Simulation summary

According to HSE06+D3, zinc chromite (Fd-3m) has a frequency of the highest optical mode at Γ with LO–TO splitting of 737 1/cm.
At the r2SCANh level, SnCdNa2S4 (C2) shows a ΔHf of -0.97 eV atom⁻¹.
According to r2SCAN0, cubic calcium zirconium oxide has a cell volume per atom of 13.7 Å³ per atom. In experiments on CaZrO3 (Pm-3m), the volume is 12.99 Å³/atom (diffraction).
At the PBE0 level, TlInP2Se6 (P-1) (remark: it relaxed far from the starting structure) shows a cell volume per atom of 30.1 Å³ per atom. Experiment gives it a volume of 26.06 Å³/atom (175 K, diffraction).